- orthorhombic Pb₂SnSe₃ (010) surface (#65), thickness t = 9.1 Å: HISS theoretical Eg 0.84 eV; vs experiment: Pb2SnSe3 (alloy, Fm-3m): band gap = 0.1 eV (film, doped, 2 K, infrared Landau-level magneto-spectroscopy)